| crystal | symmetry | system | theory | remark | result | expt. |
|---|---|---|---|---|---|---|
| Hf4ZrRh | P4/mmm | -1% uniaxial strain along [001] | r2SCAN meta-GGA | - | volume per atom 20.6 A^3/atom | - |
| double perovskite Ba2ZnMoO6 | - | - | r2SCAN meta-GGA | - | volume per atom 13.4 A^3/atom | - |
| orthorhombic Ti3Sn | - | -4.5% biaxial strain in the (001) plane | GGA-PBEsol | - | volume per atom 16.3 A^3/atom | - |
| Ga2Al4Sb3As3 | P3m1 | - | r²SCAN+D3(BJ) | doubtful: it includes the strain energy of another functional's geometry | ΔEf -0.35 eV per atom | - |
| Au2HgSiSSe3 | No. 8 | - | MACE-MPA-0 (machine-learned potential) | - | volume per atom 26.4 A^3/atom | - |
| cobalt ruthenium hafnium silicide (CoRuHf3Si4) | No. 8 | - | PET-OMat-S (machine-learned potential) | - | ΔEf -0.75 eV per atom | - |
| calcium gold gallium germanide (Ca2Au4GaGe3) | No. 115 | - | MACE-MPA-0 (machine-learned potential) | - | ΔEf -0.48 eV per atom | - |
| Ti2Co7 intermetallic | No. 12 | - | r2SCAN meta-GGA | doubtful | avg. NN distance at the Ti site (16 neighbors) 2.806 angstrom | - |
| Nb3MoRu2 intermetallic | No. 123 | -2% biaxial strain in the (001) plane | HSE06 hybrid DFT | - | calculated energy gap 0.00 eV | - |
| vanadium nickel silicide (VNiSi) | No. 62 | -1% biaxial strain in the (010) plane | GGA-PBEsol | - | volume per atom 11.8 A^3/atom | - |
| Hf3VNi4 intermetallic | No. 123 | - | HSEsol | - | calculated energy gap 0.00 eV | - |
| C7H3ClN2O2 | No. 2 | at 6 GPa | rVV10 | - | volume per atom 9.8 A^3/atom | C7H3ClN2O2 (P-1) at ambient pressure: volume 12.91 Å³/atom (294 K, diffraction) |